First-principles data

1. trigonal P6TeSe5 (space group No. 156): PBE+D3(BJ) mass per unit volume 4.936 g/cm^3, mean distance to the closest neighbouring atom 2.540 Å, unit cell dimension a 3.626 Å, c-axis lattice parameter 20.92 Å, average P-site bond length (first coordination sphere) 2.601 Å
2. monoclinic InSn2 intermetallic (space group No. 3): DFT (PBEsol) mass per unit volume 7.305 g/cm^3, mean distance to the closest neighbouring atom 3.020 Å, unit cell dimension a 3.116 Å, cell parameter along the b axis 25.13 Å, c-axis lattice parameter 4.366 Å, ∠(a, c) of the conventional cell 110.5 deg
3. cubic iron (Fe) (space group No. 225): DFT (PBEsol) (remark: doubtful) mass per unit volume 9.416 g/cm^3, mean distance to the closest neighbouring atom 2.406 Å, unit cell dimension a 3.403 Å, mean bond length between the Fe site and its 12 nearest neighbours 2.406 Å; vs measured: Fe (Fm-3m): a = 3.577 Å (nanostructure); Fe (bcc, Im-3m): density 7.85 g/cm³ (298 K)
4. orthorhombic lead titanium tin oxide (Pb2TiSnO6) (space group No. 25): DFT (PBEsol) mass per unit volume 8.644 g/cm^3, mean distance to the closest neighbouring atom 2.056 Å, unit cell dimension a 4.008 Å, cell parameter along the b axis 5.650 Å, c-axis lattice parameter 5.743 Å, mean bond length between the Ti site and its 6 nearest neighbours 1.983 Å
5. CoPt (space group P63/mmc): DFT (PBEsol) mass per unit volume 16.13 g/cm^3, mean distance to the closest neighbouring atom 2.614 Å, unit cell dimension a 2.676 Å, c-axis lattice parameter 8.434 Å, mean bond length between the Pt site and its 12 nearest neighbours 2.645 Å; vs measured: CoPt (phase not stated): density 15.74 g/cm³ (annealed, partially ordered)
6. tetragonal MgAuGa intermetallic (space group No. 119): DFT (PBEsol) mass per unit volume 7.716 g/cm^3, mean distance to the closest neighbouring atom 2.622 Å, unit cell dimension a 4.966 Å, c-axis lattice parameter 5.078 Å, mean bond length between the Au site and its 6 nearest neighbours 2.706 Å
7. orthorhombic GaB3SbAs3 (space group No. 46): DFT (PBEsol) mass per unit volume 5.489 g/cm^3, mean distance to the closest neighbouring atom 2.163 Å, unit cell dimension a 7.221 Å, cell parameter along the b axis 7.267 Å, c-axis lattice parameter 10.35 Å
8. tetragonal magnesium copper oxide (MgCu2O4) (space group No. 141): DFT (PBE) mass per unit volume 4.249 g/cm^3, mean distance to the closest neighbouring atom 1.869 Å, unit cell dimension a 5.470 Å, c-axis lattice parameter 11.25 Å, shortest Cu nearest-neighbor distance 1.847 Å